B-V2O5 (C2/c); hybrid DFT (HSE06); calculated largest energy gap near the Fermi level 2.632 eV; calculated highest occupied to lowest unoccupied eigenvalue gap 2.632 eV [experiment: V2O5 (Pmmn): band gap = 2.4 eV]
chalcopyrite copper aluminum diselenide, substitutional boron impurity at the aluminum site, 1 of 8 replaced; DFT (r2SCAN); unit-cell parameter a 5.551 angstrom; lattice parameter c 10.90 angstrom; doped-site bond distance d_avg, averaged over the 4 nearest neighbours 2.120 angstrom; ΔV_atom/V_atom -2.880 %
Ga6Ge5 (R-3c), neutral gallium self-interstitial, in the gallium-rich limit, using a cell of 44 atoms; DFT (r2SCAN); E_form 2.15 eV
Mg2CdZn3Te6 (P1); hybrid DFT (HSE06); calculated largest energy gap near the Fermi level 2.300 eV; calculated highest occupied to lowest unoccupied eigenvalue gap 2.300 eV
MgZn2N2 (P-3m1), (11-20)-oriented surface, 9.9-Å-thick slab; TM; electron affinity 4.02 eV
Fe-langasite Sr3Fe3Si2SbO14, substitutional zinc impurity at the iron site, 1 of 6 replaced; r2SCAN+rVV10 (remark: not the ground state); calculated largest energy gap near the Fermi level 1.121 eV; calculated highest occupied to lowest unoccupied eigenvalue gap 0.000 eV
Ba5Se4Te (Immm), (1 0 0)-oriented surface, 4.7-Å-thick slab; r2SCAN+D3(BJ)-ATM (remark: doubtful: it includes the strain energy of another functional's geometry); γ_surf 0.58 J/m2
AgCu3Al2 (P3m1), (11-20)-oriented surface, 6.9-Å-thick slab; DFT (r2SCAN); work function φ 4.28 eV
Ba2Ag (P-3m1), Li substituting for Ag, 1 in 9; r2SCAN+SOC; DOS within ~0.4 eV of EF 1.089 states/eV per atom
Pt6Ni2Al (C2/m); hybrid DFT (HSE06) (remark: doubtful: it includes the strain energy of another functional's geometry); ΔHf -0.54 eV per atom
AlGeP (P3m1), Pb substituting for Ge (next to 1 Al and 3 Ge), 1 in 8; hybrid DFT (HSE06) (remark: doubtful: it includes the strain energy of another functional's geometry); ΔE_sub 1.24 eV
CuAgGeS3 (P1); DFT (r2SCAN); mean bond length at the Ag site for 4-fold coordination 2.538 angstrom
Rb3CoH6 (Fm-3m), neutral cobalt vacancy, 40-atom supercell; DFT (r2SCAN); calculated largest energy gap near the Fermi level 2.228 eV; calculated highest occupied to lowest unoccupied eigenvalue gap 0.000 eV
TaCuGe2 (P4/nmm), neutral germanium vacancy (next to 4 Cu and 4 Ta), 32-atom supercell; DFT (r2SCAN); DOS within ~0.4 eV of EF 0.265 states/eV per atom
MgAu2Zn (Immm); hybrid DFT (HSE06); calculated bandgap energy 0.00 eV
GdInS2 (R-3m); hybrid DFT (HSE06); net spin moment 1.75 Bohr magnetons per atom
melilite-type barium magnesium disilicate; rigid-ion Morse (force field); volume 15.7 Å³ per atom
Au4In4Bi3Sb (Cm), neutral indium-on-gold antisite (next to 5 In and 3 Sb), 36-atom supercell; DFT (PBEsol); avg. 1NN radial relaxation around the defect (+ outward, − inward) 0.119 angstrom; maximum change in position of a host atom 0.137 angstrom
strontium pyrotantalate (C2/m); DFT (LDA); calculated bandgap energy 4.40 eV [experiment: Sr2Ta2O7 (Cmcm): band gap = 4.6 eV]
Ge2SeTe (P21/m), freestanding sheet, 1-layer-thick film; DFT (LDA); electron affinity 3.85 eV
IrPt3Ge4 (Pm); DFT (r2SCAN); DOS within ~0.4 eV of EF 0.254 states/eV per atom
Sr3NbFe2O9 (P-3m1), neutral niobium-on-strontium antisite (site 2 of 2), 45-atom supercell; hybrid DFT (HSE06); DOS within ~0.4 eV of EF 0.000 states/eV per atom; net spin magnetic moment per cell 30 μB; highest spin moment of any atom 4.193 μB
H4MnAs3NS6 (R3), substitutional carbon impurity at the nitrogen site, 1 of 4 replaced; DFT (LDA); net spin magnetic moment per cell 19 μB; highest spin moment of any atom 4.602 μB
PtSbAs (P213), neutral As-on-Pt antisite, 48-atom cell, from the pure elements; DFT (PBEsol); E_form 2.58 eV
CoAuSn2 (P-3m1), substitutional nickel impurity at the cobalt site, 1 of 9 replaced; r2SCAN+rVV10 (remark: doubtful: it includes the strain energy of another functional's geometry); ΔE_sub -0.66 eV
Mg9In2Sn (P4/mmm); DFT (r2SCAN) (remark: doubtful: the k-mesh, or the interpolation on it, may be too coarse); unit-cell parameter a 4.447 angstrom; lattice parameter c 13.47 angstrom
Ba2CaB2S6 (C2/m), substitutional phosphorus impurity at the sulfur site (site 1 of 2), 1 of 18 replaced; PBEsol+SOC; net spin magnetic moment per cell 1 μB; highest spin moment of any atom 0.308 μB; magnitude of the largest atomic orbital magnetic moment 0.000 μB
Sr3ZnIn (Cmcm), (0 0 1)-oriented surface, 5.6-Å-thick slab; DFT (r2SCAN); DOS within ~0.2 eV of EF 0.675 states/eV per atom
In4AsP3S4 (Cm); DFT (PBEsol); volume 20.3 Å³ per atom
MgZrSb, thin (001)-oriented layer, thickness t ≈ 7 Å (ordered-cell indices); hybrid DFT (HSE06); DOS within ~0.2 eV of EF 0.429 states/eV per atom
MgIrO4 (Pnc2), S substituting for O (next to 2 Ir and 1 Mg), 1 in 16; hybrid DFT (HSE06) (remark: doubtful: the cells may be in different spin or electronic states, so their differences needn't come from the stated change); ΔE_sub 0.58 eV
palladium selenite, neutral palladium vacancy in a sheet, 40-atom supercell; HISS (remark: doubtful); ionization potential 7.08 eV